compound & space group & case & functional & remark & cell volume per atom [Å³ per atom] & experiment \\
\hline
AgF6Hf & Fm-3m & - & DFT (r2SCAN) & - & 18.3 & - \\
GeHfO4 & I41/a & ε_biax = +2.4% in the (110) plane & DFT (PBEsol) & - & 10.5 & unstrained GeHfO4 (I41/a): volume 10.34 Å³/atom (diffraction) \\
Cu2I6LaNa & R-3 & - & DFT (PBEsol) & - & 37.3 & - \\
AsC2Mn4Sn & P-6m2 & - & DFT (r2SCAN) & not the ground state; doubtful & 12.6 & - \\
Cl & Cmce & - & vdW-DF-cx & - & 24.7 & volume 27.53 Å³/atom (22 K, diffraction) \\
Bi3O2S3 & I4/mmm & pressurized to 2 GPa & r2SCAN+D3(BJ) & - & 20.0 & Bi3O2S3 (I4/mmm) at ambient pressure: volume 20.31 Å³/atom (diffraction) \\
GeSb2Te4 & R3m & +1.2% strain applied along the [11-20] axis & r2SCAN+rVV10 & - & 31.8 & - \\
Pb4SrTe5 & R-3m & ε_biax = +1.6% in the (0001) plane & PET-OMat-S (machine-learned potential) & - & 36.6 & - \\
C12H8O4S4 & C2221 & ε_biax = -1.2% in the (001) plane & rVV10 & - & 10.6 & unstrained C12H8O4S4 (C2221): volume 11.22 Å³/atom (293 K, diffraction) \\
HfTaSe4 & P-3m1 & +1% biaxial strain in the (0001) plane & r2SCAN+D3(BJ) & - & 23.9 & - \\
CdCu2SiTe4 & Aem2 & - & BEEF-vdW & - & 29.9 & - \\
HgSbTe2 & Amm2 & - & DFT (LDA) & - & 28.5 & - \\